First-principles data

Q: What does r²SCAN give for CrTiZr$_2$Hf$_4$N$_4$ in Imm2 (remark: doubtful: the cell and its end members may not have kept one structure)?
A: The mixing enthalpy with respect to Amm2 Hf$_2$ZrTiN$_2$ and Amm2 Hf$_2$ZrCrN$_2$ is 8.646 meV atom⁻¹.

Task: estimate the r²SCAN result for GaAl3BP5 in R3m (+2% biaxial strain in the (0001) plane, other dimensions held) (remark: doubtful).
Answer: static dielectric constant κ 10.7

In experiments on GeSe (Pnma), the volume is 22.57 Å³/atom (diffraction).
Q: What does LDA give for rock-salt GeSe?
A: The V/N is 21.0 Å^3/atom.

As measured, AlInP2 (alloy, F-43m) has a refractive index of 2.9251 (film, at 1735.21 nm, spectroscopic ellipsometry at 1.735 µm).
Task: estimate the r2SCAN+D4 result for AlInP$_2$ in R3m (+3% biaxial strain in the (11-20) plane, other dimensions held).
Answer: one-third of the trace of the high-frequency dielectric tensor 8.637 and direction-averaged n(0) 2.939